## AlInN2 in P3m1, #156
r²SCAN results
computed bandgap energy: 1.4 eV
experiment: Al0.5In0.5N (alloy, wurtzite, P63mc): optical gap = 2.56 eV (film, sputtered on sapphire, degenerate n-type 10^20-10^21 cm-3, Burstein-Moss shifted)

## CsNO3 (cesium nitrate) in Pmmn, #59
r2SCAN+D3(BJ) results
average volume per atom: 17 Å³/atom
experiment: CsNO3 (P31): volume = 17.70 Å³/atom (diffraction)